Calculated properties

* BaMn3O6 [C2/m], carbon substitutional on oxygen (site 6 of 7), substituted fraction x = 1/24: HSE06 (remark: not the ground state; doubtful: the cell isn't fully relaxed) density of states N(E) averaged over approximately EF ± 0.4 eV 0.003 states/eV per atom, net μ_spin per cell 42 Bohr magnetons, max. atomic spin moment ms 3.461 Bohr magnetons
* (100) Ga4NAs2Sb surface [I-42m], 8.3 Å slab: r2SCAN (remark: doubtful: the cells may differ in a second way, such as a distortion that only some of them made, so their differences needn't come from the stated change) geometric slab thickness excluding atomic radii 6.058 Å, shortest interatomic distance 1.924 Å
* InGa2As3 [Pmm2], iron substitutional on gallium (site 1 of 3), substituted fraction x = 1/8: r2SCAN+rVV10 (remark: doubtful: the moment doesn't fit the electron count, so bands are partly filled on this k-mesh) calculated HOMO-LUMO gap 0.000 eV
* (100) Sc2MnRh3 surface [Cmmm], 8.7 Å slab: r2SCAN average nearest-neighbor distance 2.663 Å, geometric slab thickness excluding atomic radii 6.738 Å, shortest interatomic distance 2.619 Å
* ordered In0.125Ga0.375Al0.5As [C2], neutral aluminum antisite on the gallium site (site 1 of 2), supercell size: 32 atoms: evGW@r2SCAN calculated largest energy gap near the Fermi level 1.628 eV, calculated HOMO-LUMO gap 1.628 eV
* MgSb4Te7 [P-3m1], neutral Mg vacancy, 48-atom cell, from the pure elements: HSE06+D3(BJ) (remark: doubtful: it includes the strain energy of another functional's geometry) ΔEf 2.85 eV
* YbMnSb2 [P4/nmm]: r2SCAN length of lattice vector a 4.313 Å, unit cell dimension c 10.65 Å; vs observed: a = 4.322, c = 10.828 Å (tetragonal HfCuSi2 type, single crystal, 300 K, single-crystal X-ray diffraction)
* V2NiPt3Si6 [Fmm2]: r2SCAN calculated density 8.246 g/cm3, average nearest-neighbor distance 2.395 Å, length of lattice vector a 8.034 Å, unit-cell parameter b 8.049 Å, unit cell dimension c 11.39 Å, average distance from Ni to its 8 nearest neighbors 2.369 Å
* (110) AuSn surface [P4/mmm], 19.5 Å slab: WC (remark: doubtful: it includes the strain energy of another functional's geometry) surface energy γ 0.54 J m⁻²
* MnRhSb [F-43m]: PBEsol net magnetic moment μ 1.07 μ_B/atom; vs observed: saturation moment per atom 1.21 μB (C1_b half-Heusler)
* CsPO2H2 [Pnma]: sX-LDA calculated lowest direct band-gap energy E_dir 6.252 eV
* RuNiGeSi [P21], (100) surface, 13.9 Å film: r2SCAN average nearest-neighbor distance 2.356 Å, geometric slab thickness excluding atomic radii 13.04 Å, shortest interatomic distance 2.282 Å